SnGe₃Se₃Te (space group Pm), (001) in-plane biaxial strain of -4.5%
functional: rev-vdW-DF2
direction-averaged in-plane stress σ_ip (positive for tension): -2.635 GPa

MgZnSbI (space group P3m1)
functional: r2SCANh
calculated lowest direct bandgap: 0.564 eV

HfGeSiO₆ (space group P2)
functional: LDA
remark: doubtful: it includes the strain energy of another functional's geometry
formation energy: -2.8 eV atom⁻¹

Zr₄TaNbMo₂N₈ (space group Fmm2), (001) in-plane biaxial strain of +3%
functional: PET-MAD-S 1.6 (machine-learned potential)
energy relative to the unstrained structure: 33.84 meV/atom
direction-averaged in-plane stress σ_ip (positive for tension): 16.03 GPa

SrZrO₃ (space group Cmcm)
functional: PBEsol
cell parameter a: 8.140 angstrom
unit cell dimension b: 8.238 angstrom
c-axis lattice parameter: 8.204 angstrom
ρ: 5.477 g/cm^3
mean nearest-neighbour (NN) spacing: 2.186 angstrom
measured: SrZrO3 (Pnma): density 5.45 g/cm³

PbSe, sheet, +1% uniaxial strain in its plane, at right angles to a shortest lattice vector, other dimensions held
functional: PBEsol
mean nearest-neighbour (NN) spacing: 2.790 angstrom
geometric thickness (center to center of the outermost atoms): 2.849 angstrom
shortest center-to-vertex distance in the Se coordination polyhedron: 2.790 angstrom
longest Se bond length in the first coordination shell: 3.074 angstrom

Ga8P3As5 (space group Amm2)
functional: r2SCAN
formation energy: -0.5 eV atom⁻¹

ZrSSe, sheet
functional: PBE
remark: doubtful
electron band mass: 0.46 m₀

LiHP₂O₆ (space group R32)
functional: HSE06@PBE
calculated electronic band gap: 5.2 eV

In₃GaSe₄ (space group P3m1), -1% uniaxial strain parallel to [0001]
functional: PBE0@PBE
calculated electronic band gap: 1.5 eV

HFeO2 (space group Pmn21), +6.75% shear strain between [100] and [001]
functional: LDA
density of electronic states g(E) within roughly 0.2 eV on either side of the Fermi level: 0.512 states/eV per atom
spin polarisation near the Fermi level: -99.20 %
maximum local spin moment: 0.909 μB
energy relative to the unstrained structure: 11.98 meV/atom
shear stress σ_s: 8.490 GPa
measured: unstrained HFeO2 (α (goethite), Pnma): ordered moment 4 μB (for Fe)

MgCdZn₂S₄ (space group P3m1)
functional: MACE-MPA-0 (machine-learned potential)
lowest zone-centre optic mode frequency (negative when imaginary): 42.99 cm⁻¹

MoNb (space group P4/mmm)
functional: WC
remark: doubtful
density of electronic states g(E) within roughly 0.2 eV on either side of the Fermi level: 0.667 states/eV per atom
Fermi velocity averaged over the Fermi surface: 7.080 10⁵ m/s

HfZrO₄ (space group Pmmn), -1% uniaxial strain parallel to [100]
functional: PBE
average volume per atom: 11 A^3/atom

Sr2ZrRuO6 (space group I4/m)
functional: PW91
density of states at the Fermi level: 0.289 states/eV per atom
spin polarisation near the Fermi level: -99.99 %
maximum local spin moment: 1.399 μB

Sc6InN7 (space group R-3m)
functional: r2SCAN
remark: doubtful: it includes the strain energy of another functional's geometry
formation energy: -1.9 eV atom⁻¹

RuCoSi₄ (space group R-3m)
functional: MACE-MPA-0 (machine-learned potential)
remark: doubtful: it relaxed to a cell whose proportions differ from the given one's by over 8%
average volume per atom: 14 A^3/atom

NbZr₃Se₈ (space group Pmm2)
functional: GFN1-xTB (tight binding)
remark: doubtful: it relaxed to a cell whose proportions differ from the given one's by over 8%; without LO-TO splitting
highest phonon wavenumber at q = 0 (without LO–TO splitting): 247 cm⁻¹

Na₂S₃ (space group Cmc2₁)
functional: PET-OMat-S (machine-learned potential)
formation energy: -0.7 eV atom⁻¹
measured: Na2S3 (phase not stated): formation enthalpy -103.4 kcal/mol (298 K)

La2In2N3F3 (space group Pm)
functional: BLYP
calculated lowest direct bandgap: 1.469 eV

CeTi₂Ge₂Sb (space group P4mm)
functional: r2SCAN
net magnetic moment μ: 0.5 μB/atom

PbSrZr₂O₆ (space group Cmmm)
functional: PBEsol
Hill shear modulus: 88.30 GPa
polycrystalline Young's modulus (Hill): 223.6 GPa
Poisson's ratio from the Hill-averaged bulk and shear moduli: 0.266
longitudinal wave velocity of the polycrystalline aggregate: 6.354 km/s
polycrystalline shear wave velocity: 3.588 km/s

CsCu2Br3 (space group Cmcm), -3.6% biaxial strain in the (001) plane
functional: PBE
cell parameter a: 10.28 angstrom
unit cell dimension b: 13.23 angstrom
c-axis lattice parameter: 5.510 angstrom
ρ: 4.430 g/cm^3
mean nearest-neighbour (NN) spacing: 2.665 angstrom
shortest center-to-vertex distance in the Cs coordination polyhedron: 3.675 angstrom
measured: CsCu2Br3 (Cmcm): a = 9.871, b = 12.348, c = 5.813 Å (diffraction, on the paper's own axes)

SrTiB₄C₄ (space group P4/m)
functional: PBEsol
formation energy: -0.2 eV atom⁻¹